DFT results

crystal, space group, case, experiment, method, result
Mg2GaN, R-3m, -, -, r2SCAN+SOC, formation energy -0.50 eV per atom
Tl4S5Te, I4/m, -, -, PBEsol, volume 24.1 Å³ per atom
Co3Ni, P63/mmc, -, -, AM05, net magnetic moment 1.41 μB per atom
Mg5Sn3, P4/mmm, -, -, r²SCAN, bulk modulus 47 GPa
ZrTa2SnSe8, P2/m, +1% uniaxial strain along [010], -, rev-vdW-DF2, volume 24.5 Å³ per atom
ZrNi2In5, I4/mmm, -, -, r²SCAN, density of states within about 0.2 eV of the Fermi level 0.360 states/eV per atom
Pt4GeS5, R-3m, -, -, SOGGA, density of states within about 0.2 eV of the Fermi level 0.460 states/eV per atom
SO2, P2_1, -, "SO2 (Aea2): volume 18.45 Å³/atom (143 K, diffraction)", rev-vdW-DF2, volume 17.7 Å³ per atom